First-principles data

orthorhombic OsB2(100) surface, 5.7 Å film by MS2 => work function Φ 5.1 eV
bcc Ta(110) surface, 7.0 Å film by RPBE => work function Φ 4.9 eV [measured: work function 4.8 eV (bcc, single crystal, (110) face, thermionic emission)]
rhombohedral graphite (C), two-dimensional structure, 2 layers by r2SCAN+rVV10 (remark: doubtful) => work function Φ 4.4 eV [measured: C (graphene monolayer, P63/mmc): work function 4.63 eV (monolayer, ultraviolet photoelectron spectroscopy)]
ordered W0.5Mo0.5Si2(100) surface (C2/m), 11.8 Å film by PBEsol => work function Φ 4.6 eV
hcp Cu(0001) surface (P6_3/mmc), 12.6 Å film by r2SCAN => work function Φ 4.8 eV [measured: Cu (phase not stated): work function 4.48 eV (mean of literature values, surface cleanliness less certain)]
rock-salt ScS(001) surface, 10.3 Å film by PBEsol => work function Φ 2.9 eV
ZrMoN2 (P-6m2), (11-20) surface, 7.4 Å film by PBEsol => work function Φ 3.8 eV
AlB2-type TaB2 (P6/mmm), (11-20) surface, 4.6 Å film by rSCAN => work function Φ 5.2 eV [measured: TaB2 (P6/mmm): work function 4.06 eV (extrapolated to 0 K from linear high-temperature dependence)]
Pd (Fm-3m), (110) surface, 6.8 Å film by LDA => work function Φ 5.1 eV [measured: work function 5.07 eV ((110) face, from a review of measurements)]
AgNiAl (I4mm), (110) surface, 4.2 Å film by optB88-vdW => work function Φ 4.3 eV
Hg2 Mg1(100) surface (I4/mmm), 3.9 Å film by PBE => work function Φ 3.8 eV
C1 Hf1 Zr1(100) surface (Pmn2_1), 5.0 Å film by r2SCAN => work function Φ 3.3 eV